DFT results

Formula & Space group & System & Theory & Result & experiment \\
\hline
Nb4N5 & I4/m & -4.5% equibiaxial strain in (100) & DFT (LDA) & density of states within about 0.2 eV of the Fermi energy 0.239 states/eV per atom & - \\
InAgLa2Sb4 & P-4m2 & under an applied pressure of 1.5 GPa & DFT (PBE) & density of states within about 0.2 eV of the Fermi energy 0.451 states/eV per atom & - \\
ZrCo2Si2 & I4/mmm & - & WC & density of states within about 0.2 eV of the Fermi energy 0.505 states/eV per atom & - \\
TiOCl & - & sheet & DFT (LDA) & density of states within about 0.2 eV of the Fermi energy 0.466 states/eV per atom & - \\
Ni4GeSi3 & Pm & shear strain of +2.25% between the [100] and [001] directions & DFT (PBE) & density of states within about 0.2 eV of the Fermi energy 0.301 states/eV per atom; ΔE vs. the undeformed cell 2.495 meV per atom; shearing stress (τ) 2.799 GPa & - \\
WPCl & P-6m2 & - & DFT (PBEsol) & density of states within about 0.2 eV of the Fermi energy 0.671 states/eV per atom & - \\
κ-AlFe3C & Pm-3m & uniaxial [001] strain of +1.5% & DFT (PBEsol) & density of states within about 0.2 eV of the Fermi energy 0.980 states/eV per atom; near-E_F spin polarization -54.27 %; largest atomic spin magnetic moment 1.072 μ_B; ΔE vs. the undeformed cell 2.902 meV per atom; uniaxial stress (tension positive) 6.298 GPa & - \\
WCo2Al & Fm-3m & - & DFT (PBE) & density of states within about 0.2 eV of the Fermi energy 1.044 states/eV per atom; Fermi-surface average of v_F 2.164 10⁵ m/s; near-E_F spin polarization -36.14 %; largest atomic spin magnetic moment 0.948 μ_B & - \\
Cd3PAs & P-6m2 & - & SCAN & density of states within about 0.2 eV of the Fermi energy 0.042 states/eV per atom & - \\
HfZrSi2 & Pmmn & - & DFT (PBE) & density of states within about 0.2 eV of the Fermi energy 0.416 states/eV per atom & - \\
lanthanum vanadite & R-3c & - & PBEsol+U & density of states within about 0.2 eV of the Fermi energy 0.586 states/eV per atom; near-E_F spin polarization 100 %; largest atomic spin magnetic moment 1.858 μ_B & LaVO3 (distorted perovskite, Pnma): ordered moment 1.3 μB (for V, neutron scattering) \\
WTaN2 & P3m1 & - & DFT (PBEsol) & density of states within about 0.2 eV of the Fermi energy 0.620 states/eV per atom & - \\
AuCs2F4 & I4/mmm & - & DFT (PBE) & density of states within about 0.2 eV of the Fermi energy 0.407 states/eV per atom & - \\
NiCo2Ru2 & R3m & - & DFT (LDA) & density of states within about 0.2 eV of the Fermi energy 1.341 states/eV per atom; near-E_F spin polarization -25.53 %; largest atomic spin magnetic moment 1.594 μ_B & - \\
NiAs-type TiSb & P63/mmc & - & DFT (PBEsol) & density of states within about 0.2 eV of the Fermi energy 0.901 states/eV per atom; Fermi-surface average of v_F 2.522 10⁵ m/s & - \\
HfN & P63/mmc & - & DFT (PBE) & density of states within about 0.2 eV of the Fermi energy 0.265 states/eV per atom & - \\